Computed values

crystal & space group & system & functional & result & experiment \\
\hline
tetragonal TiNbMn$_4$Sb$_2$ & P4/mmm, No. 123 & (1 1 3) surface plane & DFT-r2SCAN & E$_{vac}$ − E$_F$ 3.96 eV & - \\
hexagonal MnRhGe & P6$_3$/mmc, No. 194 & (0001) surface plane & DFT-r2SCAN & E$_{vac}$ − E$_F$ 3.77 eV & - \\
monoclinic Ni$_2$Sb$_2$Te$_5$ & C2/m, No. 12 & - & r²SCAN+rVV10 & mean atomic volume 25.6 Å³/atom & - \\
orthorhombic La$_2$Ni$_2$Te$_5$ & Pbam, No. 55 & - & r²SCAN+rVV10 & ΔE$_f$ -1.01 eV/atom & - \\
Cu2ZrRuO6 & P21 & - & DFT-r2SCAN & magnetization M 0.00 μ_B/atom & - \\
tetragonal Tb$_2$InGe$_2$ & P4/mbm, No. 127 & - & DFT-r2SCAN & mean atomic volume 22.8 Å³/atom & volume 22.50 Å³/atom (120 K, diffraction) \\
orthorhombic YIn$_2$N$_3$ & Pnma, No. 62 & - & DFT-r2SCAN & crystallographic density D$_x$ 6.20 g/cc; decomposition energy (negative if stable) 114 meV atom⁻¹; cohesive energy 4.49 eV/atom & - \\
triclinic Sr$_2$RuIO$_6$ & P-1, No. 2 & - & r²SCAN+rVV10 & ΔE$_f$ -1.90 eV/atom & - \\
monoclinic Ni$_2$Pd$_7$Te & C2/m, No. 12 & double counting: fixed, bands: pbesol, kelvin: 600 & PBEsol+DMFT at 600 K with a fixed double counting, paramagnetic & PM-state E$_{gap}$ (DMFT) 0.0 eV; effective mass enhancement from dynamical mean-field theory 1.60; DMFT-calculated electronic heat capacity coefficient per f.u. 32.2 mJ/(mol K²); maximum single-axis long-lived local moment of the paramagnetic phase from DMFT 0.90 μB; highest DMFT-calculated instantaneous local moment along the quantization axis 1.05 μB & - \\
tetragonal Mg$_{17}$Ni$_8$Al$_8$SiO$_{17}$ & P4/mmm, No. 123 & - & DFT-r2SCAN & crystallographic density D$_x$ 4.47 g/cc; decomposition energy (negative if stable) 47 meV atom⁻¹; cohesive energy 5.05 eV/atom; density of states at the Fermi level 0.13 per eV per atom & - \\
Mn4Ir3Ga & I-4m2 & - & DFT-r2SCAN & theoretical bandgap energy 0.00 eV & - \\
HfRu2Se6 & Pm & - & r²SCAN+rVV10 & mean atomic volume 20.4 Å³/atom & - \\
tetragonal V$_2$RuAg & P4/nmm, No. 129 & NM calculation & DFT-r2SCAN & ΔE$_f$ -0.26 eV/atom & - \\
KMnMoO4F & Pna21 & - & DFT-HSE06 & theoretical E$_g$ (direct) 3.41 eV; theoretical band-gap energy (incl. SOC) 3.41 eV & - \\
rhombohedral Th$_3$BiSb$_3$ & R3c, No. 161 & (31-42) surface plane & r²SCAN+rVV10 & γ$_{surf}$ 1.14 J m-2 & - \\
triclinic GeSiS & P-1, No. 2 & - & r²SCAN+rVV10 & mean atomic volume 22.3 Å³/atom & - \\
triclinic SnPO$_3$Cl$_3$ & P-1, No. 2 & - & DFT-r2SCAN & ΔE$_f$ -1.68 eV/atom & - \\
monoclinic iron(III) tantalate & Cm, No. 8 & - & DFT-r2SCAN & largest site-resolved magnetic moment 3.66 μB; saturation magnetic polarisation J$_s$ 0.00 T; magnetic energy difference ΔE = E$_{other}$ − E$_{FM}$ (lowest-energy other order) -319 meV per magnetic atom & FeTaO4 (P42/mnm): ordered moment 2.96 μB (for Fe, 77 K) \\
monoclinic KLiHgGe & P2$_1$/m, No. 11 & - & DFT-r2SCAN & magnetization M 0.00 μ_B/atom & - \\
rhombohedral AlC$_2$N & R-3m, No. 166 & - & DFT-r2SCAN & ΔE$_f$ 0.44 eV/atom & - \\
triclinic GaHfPSe$_6$ & P1, No. 1 & - & the learned potential PET-MAD, at its own relaxed structure and not DFT's & MLIP-relaxed volume 25.56 Å³/atom; ML-potential energy of formation for structures optimised with the same potential -0.619 eV/atom; ML-potential decomposition energy (negative if stable, all structures relaxed with the same potential) 143 meV atom⁻¹ & - \\
Lu2Ni9Al & Cmmm & (112) surface & DFT-r2SCAN & γ$_{surf}$ 2.22 J m-2 & - \\
orthorhombic ZnGe$_3$Sb$_2$ & Pmma, No. 51 & - & r²SCAN+rVV10 & magnetization M 0.00 μ_B/atom & - \\
rhombohedral Cs$_5$CuGaSb$_3$ & R3m, No. 160 & - & r²SCAN+rVV10 & magnetization M 0.00 μ_B/atom & - \\